Computed values

[rev-vdW-DF2] ordered SnS0.6Se1.4 (No. 156): formation energy from the elements = -0.38 eV/atom
[PBE] MnNBr (No. 65), at 6 GPa: average volume per atom = 14.8 Å³ per atom
[r2SCAN] PbBi2Te4, atomically thin sheet: IP = 5.66 eV
[PBE] CaCrSi (P63/mmc): formation energy from the elements = -0.01 eV/atom
[rSCAN] KCr3O8 (No. 12), +2% uniaxial strain along [001]: magnetic moment = 0.25 μ_B/atom
[MACE-MPA-0 (machine-learned potential)] KTlBr2 (P-3m1): elastic stiffness c44 = 10.00 GPa, ν_VRH = 0.365, longitudinal wave velocity of the polycrystalline aggregate = 2.550 km s⁻¹, v_t (polycrystal) = 1.176 km s⁻¹, Debye temperature derived from elastic moduli = 117.2 K
[PBE] RbLaHfZrO6 (No. 8), +4.5% shear strain between [010] and [001]: calculated bandgap = 3.15 eV
[LDA] BN (No. 194), +1% biaxial strain in the (0001) plane: average volume per atom = 8.8 Å³ per atom [measured: unstrained BN (P63/mmc): volume = 9.04 Å³/atom (diffraction)]
[r2SCAN] InSn (No. 194), +1% biaxial strain in the (11-20) plane: average volume per atom = 29.0 Å³ per atom
[PBE] NaCuHfN2 (No. 115): calculated E_g (direct) = 0.766 eV
[PBEsol] IrPt3Si4 (No. 6): shortest Ir–neighbor distance in the first coordination shell = 2.398 Å, longest Ir bond length in the first coordination shell = 2.921 Å
[rev-vdW-DF2] ordered Mo0.5W0.5S2 (No. 187), +1.6% biaxial strain in the (0001) plane, other dimensions held: mean nearest-neighbor separation = 2.425 Å, shortest W–neighbor distance in the first coordination shell = 2.427 Å, longest W bond length in the first coordination shell = 2.427 Å
[PBEsol] MnCl2 (No. 12), +2.25% shear strain between [100] and [010]: highest spin magnetic moment among all atomic sites = 4.300 Bohr magnetons
[PBE] RbRu2Ge2 (No. 70), -1% biaxial strain in the (100) plane: elastic strain energy = 1.642 meV atom⁻¹, avg. in-plane stress (+ = tension) = -1.138 GPa
[PBE] ordered CoGe0.25Si0.75 (No. 4), at 2.5 GPa: average volume per atom = 11.1 Å³ per atom
[r2SCAN] KSrVO3 (No. 64): calculated lowest unoccupied minus highest occupied band energy on the Brillouin-zone sampling grid (can exceed the band gap, 0 if smaller than 0.1 eV) = 1.22 eV